First-principles data

Sn2CrHf6 (No. 189) by r²SCAN -> atomic volume 21.2 Å³/atom
AuNaCs2Br6 (No. 139) by r2SCAN+rVV10 -> atomic volume 34.0 Å³/atom
Sr6Sb2ON (No. 225) by r2SCAN+rVV10 -> atomic volume 26.8 Å³/atom
AgTl2I3 (No. 148) by r2SCAN+rVV10 -> atomic volume 34.4 Å³/atom [experiment: volume = 34.87 Å³/atom (diffraction)]